{"formula": "BN", "sg": "P-6m2", "experiment": "optical gap = 6.04 eV (deep-UV cryogenic micro-photoluminescence of the exciton)", "xc": "GW (G0W0@PBEsol)", "computed electronic band gap [eV]": 5.96}
{"formula": "Sn3MgO4", "sg": "Amm2", "case": "-0.8% biaxial strain in the (001) plane", "xc": "PET-MAD-S 1.6+D3(BJ) (machine-learned potential)", "E_strained − E_unstrained [meV per atom]": 1.346, "average of the two in-plane principal stresses (tension taken as positive) [GPa]": -1.570}
{"formula": "SrCdPF", "sg": "P4/nmm, tetragonal", "xc": "LDA", "computed E_g (direct) [eV]": 1.264}
{"formula": "PrCu₃C₂", "sg": "P6/mmm, hexagonal", "xc": "PET-OMat-S (machine-learned potential)", "Hill-averaged shear modulus G_H [GPa]": 34.72, "Young's modulus (Voigt–Reuss–Hill average) [GPa]": 96.43, "elastic constant C11 [GPa]": 215.4, "elastic constant C12 [GPa]": 96.66, "elastic constant C13 [GPa]": 123.4, "elastic constant C33 [GPa]": 182.6}
{"formula": "Ca₆Sb₃Br₂Cl", "sg": "P31m, trigonal", "case": "cell parameters taken from Ca₆As₃Br₂Cl", "xc": "PBE+D3(BJ)", "computed electronic band gap [eV]": 1.06}
{"formula": "SrTiN₂", "sg": "P6̄m2, hexagonal", "xc": "SevenNet-l3i5 (machine-learned potential)", "formation energy from the elements [eV atom⁻¹]": -0.43}
{"formula": "indium orthophosphate (InPO₄)", "sg": "Pnma, orthorhombic", "case": "+1.2% strain applied along the [010] axis", "experiment": "unstrained InPO4 (Cmcm): volume = 11.75 Å³/atom (diffraction)", "xc": "GGA-PBEsol", "V/N [Å³/atom]": 12.5}
{"formula": "WMoO6", "case": "sheet, +2% biaxial strain in its plane", "xc": "GGA-PBEsol", "computed electronic band gap [eV]": 0.00}
{"formula": "HfZrSiGeTe₈", "case": "2D sheet, uniaxial strain ε_xx = -1%, x ∥ shortest lattice vector", "xc": "GGA-PBE", "remark": "doubtful", "E_vac − E_CBM [eV]": 3.99}
{"formula": "ReMn₂Sn", "sg": "Fm3̄m, cubic", "xc": "PET-OMat-S (machine-learned potential)", "longitudinal sound velocity v_l (polycrystalline) [km/s]": 4.772, "polycrystalline transverse sound velocity [km/s]": 1.809, "θ_D^el [K]": 253.3}
{"formula": "SnSi3", "sg": "P3m1", "case": "+3.6% uniaxial strain along [1-100], other dimensions held", "xc": "GFN1-xTB (tight binding)", "E_strained − E_unstrained [meV per atom]": 10.80, "σ (uniaxial, tension positive) [GPa]": 3.881}
{"formula": "Ag₂ThN₂", "sg": "P3̄, trigonal", "case": "external pressure of 6 GPa", "xc": "GGA-PBEsol", "electron effective mass [mₑ]": 0.59}